Calculations on TaNiGa [P-62m, #189] (ε_biax = +1% in the (0001) plane) with PET-OMat-S (machine-learned potential) yield a mean atomic volume of 14.5 Å³ per atom.

Calculations on ScSCl [Pmmn, #59] with PET-OMAD-S+D3(BJ) (machine-learned potential) yield a Voigt–Reuss–Hill shear modulus of 25.00 GPa, a Young's modulus (Voigt–Reuss–Hill average) of 61.39 GPa and a Poisson's ratio (Voigt–Reuss–Hill average) of 0.228.

With DFT (r2SCAN), we obtain for LuSiNO2 [Imma, #74] a mean atomic volume of 9.4 Å³ per atom.

With GW (G0W0@HSE06), we obtain for NaIrS2 [P-3m1, #164] a calculated band gap of 2.40 eV.

With rVV10, we obtain for C2H6Br2SSe [P21/c] (at 0.5 GPa) a calculated smallest direct gap of 1.933 eV.

With vdW-DF-C09, we obtain for Sn2PtS6 [P-3m1, #164] (remark: doubtful: it relaxed to a cell whose proportions differ from the given one's by over 8%) a calculated smallest direct gap of 1.353 eV.

Measurements on unstrained CsMnCl3 (R3m) find a volume of 28.11 Å³/atom (diffraction). With DFT (PBEsol), we obtain for CsMnCl3 [Pm-3m, #221] (ε_biax = +1.5% in the (001) plane) a mean atomic volume of 25.6 Å³ per atom.

With hybrid DFT (HSE06), we obtain for Na2OsRuF12 [C2, #5] a net spin moment of 0.38 μB/atom.

With DFT (PBEsol), we obtain for TaV3Co4Ge4 [Pm, #6] a ΔH_f of -0.41 eV atom⁻¹.

With DFT (PBEsol), we obtain for MoCo2Pt [I4/mmm, #139] (at a pressure of 5 GPa) a net spin moment of 0.00 μB/atom.

With r2SCAN+D3(BJ), we obtain for Hf3ZrS7Se [P3m1] an onset of the high-absorption region (α ≥ 10/μm) of 2.077 eV, a power reflection coefficient at 589 nm of 36.10 %, a refractive index at a wavelength of 589 nm of 3.935, an extinction coefficient κ (λ = 589 nm) of 0.526, a refractive index at a wavelength of 193 nm of 2.422 and an extinction coefficient κ (λ = 193 nm) of 1.800.

With PET-OMAD-S (machine-learned potential), we obtain for Ta5W2 [I4/mmm, #139] a ΔH_f of -0.03 eV atom⁻¹.

With vdW-DF3-opt2, we obtain for Ba2ZnSeO6 [Fm-3m, #225] (remark: without LO-TO splitting) a highest Γ-point phonon frequency of 582 cm^-1.

With PET-OMAD-S (machine-learned potential), we obtain for HfWSi2C4 [P3m1] (P3m1 order with 10% unlike pairs) a mean atomic volume of 12.2 Å³ per atom.

With hybrid DFT (HSE06), we obtain for Ba3ScFe2O9 [P-3m1, #164] a net spin moment of 0.47 μB/atom.

Calculations on NiIr2Se4 [C2/m, #12] (ε_[001] = -2.4%, uniaxial) with optB88-vdW yield a density of states within about 0.2 eV of the Fermi energy of 0.736 states/eV per atom.